trigonal Pb₂Al₆SnSi₆O₂₄ (space group No. 147)
functional: r²SCAN
V/N: 13.8 Å³/atom

pyrochlore Lu₂V₂O₇ (space group No. 227)
functional: r2SCAN, with the LDA for the positron
defect-free positron lifetime τ_bulk: 136 ps

orthorhombic ScNi₄Ge (space group No. 66)
functional: r²SCAN
formation energy per atom: -0.43 eV atom⁻¹

tetragonal Sr₃Zn₄As₂O₄ (space group No. 139)
functional: HSE
formation energy per atom: -1.58 eV atom⁻¹

K5Ba3Bi4Hf4O24 (space group P-43m)
functional: LDA
G-modulus: 93 GPa
E-modulus: 232 GPa

trigonal TaPd₈Cu₆ (space group No. 162)
functional: r²SCAN
K_0: 183 GPa

Mg2Sn2AsP3 (space group C2)
functional: HSE
theoretical minimum vertical gap between the valence and conduction bands: 1.92 eV
theoretical fundamental gap including spin–orbit effects: 1.89 eV

RaMg2As2 (space group P-3m1)
functional: r²SCAN
total magnetic moment per atom: 0.00 μB/atom

NaCu5As2S8 (space group Pm)
functional: r²SCAN
ρ_calc: 4.05 g/cm³
E_hull (compound itself excluded from the hull): 45 meV/atom
cohesive energy: 3.48 eV atom⁻¹

tetragonal HfZrSi₂O₈ (space group No. 119)
functional: r²SCAN
formation energy per atom: -3.44 eV atom⁻¹

orthorhombic K₂SrTaO₄F (space group No. 63)
functional: r²SCAN
total magnetic moment per atom: 0.00 μB/atom

orthorhombic Sc₂Zr₃In₁₀Pb₅ (space group No. 22), (051)-oriented surface
functional: r²SCAN
electron work function: 3.89 eV

rhombohedral Na₇Bi₃Nb₄O₂₁ (space group No. 146)
functional: r²SCAN
G-modulus: 37 GPa
E-modulus: 95 GPa

tetragonal CsAlF₄ (space group No. 127)
functional: r2SCAN+rVV10
E_ST (hole): 1.42 eV
self-trapped hole level depth: 4.08 eV
hole polaron migration barrier: 0.25 eV

cubic Sr₂BiI (space group No. 227)
functional: r2SCAN+rVV10
formation energy per atom: -1.47 eV atom⁻¹

Be3ZnPo4 (space group P-43m)
functional: r²SCAN
K_0: 48 GPa

triclinic Zn₄Ti₃Ge₃O₁₆ (space group No. 1), (11̄0)-oriented surface
functional: r²SCAN
γ_surf: 1.06 J/m2

Ba8Ta14WTcO48 (space group P312)
functional: r²SCAN
G-modulus: 39 GPa
E-modulus: 102 GPa

triclinic Li₇Sr₈Mg₂MnGa₈Al₁₄N₃₁ (space group No. 1)
functional: r²SCAN
G-modulus: 81 GPa
E-modulus: 201 GPa

monoclinic PbCdI₄ (space group No. 14), (133̄)-oriented surface
functional: r2SCAN+rVV10
remark: perhaps lowered by a distortion
γ_surf: 0.18 J/m2

Y2Zn (space group Pnma), (013) surface
functional: r²SCAN
electron work function: 3.40 eV

orthorhombic SrNb₂O₆ (space group No. 60)
functional: HSE
V/N: 13.4 Å³/atom
experiment: SrNb2O6 (P21/c): volume = 13.18 Å³/atom (diffraction)

monoclinic Na₅IO₆ (space group No. 12)
functional: the study of doping limits (r2SCAN, against HSE06's band edges)
p-type Fermi-level pinning energy above the valence-band maximum: 0.80 eV
n-type dopability limit below the conduction-band minimum (CBM): -0.27 eV

orthorhombic ScCoNi (space group No. 74)
functional: r²SCAN
ρ_calc: 6.66 g/cm³
E_hull (compound itself excluded from the hull): 35 meV/atom
cohesive energy: 4.82 eV atom⁻¹
total DOS at the Fermi energy: 0.72 per eV per atom